DFT results

1. chalcopyrite CuGaSe2 (I-42d), (110) surface, 5.9 Å film: DFT-LDA calculated energy band gap 0.5 eV; vs expt.: bulk CuGaSe2 (chalcopyrite, I-42d): band gap = 1.73 eV (low temperature)
2. Ga₅As₄Sb (R3m, No. 160): GGA-PBE calculated energy band gap 0.0 eV
3. SnSiO₄ (I4₁md, No. 109): HSE06@PBE calculated energy band gap 4.4 eV
4. KMgAs (P6₃mc, No. 186): GGA-PBE calculated energy band gap 0.4 eV
5. AlGa2B3N6 (Cm), (010) surface, 4.3 Å film: r2SCAN meta-GGA calculated energy band gap 1.1 eV
6. ZrSnSSe₃ (Cm, No. 8), 2D form, 1L: r²SCAN+rVV10 calculated energy band gap 1.1 eV
7. CsZnBr₃ (P6₃/mmc, No. 194): GGA-PBE calculated energy band gap 3.2 eV
8. GaP3O9 (Cc): HSE06@PBE calculated energy band gap 6.8 eV
9. Ga3Al2As5 (Cm), (010) surface, 4.0 Å film: HSE06@PBE calculated energy band gap 2.4 eV; vs expt.: Al0.40Ga0.60As (alloy, F-43m): band gap = 1.92 eV (film, 296 K, band-edge photoluminescence peak energy, composition by AES)
10. Hf₂ZnHgO₆ (R3, No. 146): GGA-PBE calculated energy band gap 1.8 eV
11. (11-20) Ga₃P₂As surface (P3m1, No. 156), film thickness 5.8 Å: HSE06@PBE calculated energy band gap 0.8 eV
12. Al₂S₃ (R-3c, No. 167): r2SCAN meta-GGA calculated energy band gap 2.9 eV; vs expt.: Al2S3 (P61): band gap = 4.1 eV
13. (10-11) alpha-Ga₂O₃ surface, film thickness 4.2 Å: HSE06@PBE calculated energy band gap 3.9 eV; vs expt.: bulk Ga2O3 (α, corundum, R-3c): band gap = 5.1 eV
14. MoSeTe (R3m, No. 160), 2D form, 2L: HSE06@PBE calculated energy band gap 1.2 eV
15. (11-20) Sn₂STe surface (R-3m, No. 166), film thickness 4.3 Å: optB88-vdW calculated energy band gap 1.1 eV
16. (001) cubic Na₃SbS₄ surface, film thickness 14.2 Å: DFT-LDA calculated energy band gap 1.9 eV
17. frankdicksonite (BaF₂), (111) slab, film thickness 7.2 Å: GGA-PBEsol calculated energy band gap 6.1 eV; vs expt.: bulk BaF2 (Fm-3m): band gap = 10.5 eV
18. Mn₂CoZnF₈ (P2/m, No. 10): GGA-PBE calculated energy band gap 0.4 eV
19. ZrSi2 (Cmcm), (001) surface, 3.7 Å film: r²SCAN+rVV10 calculated energy band gap 0.0 eV; vs expt.: bulk ZrSi2 (Cmcm): band gap = 0 eV (metallic, no gap)
20. W2MoGe2Si4 (Fmm2): r²SCAN+rVV10 calculated energy band gap 0.0 eV
21. Ge₂ZrTiO₈ (C222, No. 21): HSE06 hybrid DFT calculated energy band gap 4.6 eV
22. spinel MgIn₂O₄ (Fd-3m, No. 227): r2SCAN meta-GGA calculated energy band gap 2.4 eV
23. Bi₂Sb₂Se₃S₃ (Cm, No. 8): HSE06 hybrid DFT calculated energy band gap 0.5 eV
24. (0001) Pt₂Si₃ surface (P6₃/mmc, No. 194), film thickness 6.1 Å: r2SCAN meta-GGA calculated energy band gap 0.0 eV
25. Pb₂STe (C2/m, No. 12): HSE06@PBE calculated energy band gap 0.8 eV
26. ZnO (F-43m), (110) surface, 11.5 Å film: HSE06@PBE calculated energy band gap 2.6 eV; vs expt.: bulk ZnO (zinc blende, F-43m): band gap = 3.27 eV
27. MgHgSe₂ (P-4m2, No. 115): GW (G0W0@PBE) calculated energy band gap 1.3 eV
28. ZrSiC2 (P63mc), (10-10) surface, 8.6 Å film: HSE06@PBE calculated energy band gap 0.8 eV
29. MoSSe (P-3m1, No. 164), 2D form, 2L: optB88-vdW calculated energy band gap 1.2 eV; vs expt.: MoSSe (P3m1): optical gap = 1.78 eV (film, 1 layer, 0 K, photoluminescence of the neutral exciton)
30. NaLiTaNbO₆ (C2, No. 5): HSEsol calculated energy band gap 5.4 eV
31. GeSiN2O (Cm), (010) surface, 6.0 Å film: r2SCAN meta-GGA calculated energy band gap 2.4 eV
32. beta-Ge3N4 (P63/m): HSE06 hybrid DFT calculated energy band gap 3.6 eV